Crystal	Space group	expt.	Method	Result
Dy<sub>2</sub>Ti<sub>3</sub>Si<sub>4</sub>	#92	volume = 17.33 Å³/atom (diffraction)	r²SCAN	volume 18 Å³/atom
Na<sub>3</sub>SnSi<sub>3</sub>O<sub>9</sub>F	#12	-	HSE06	computed band gap 6.0 eV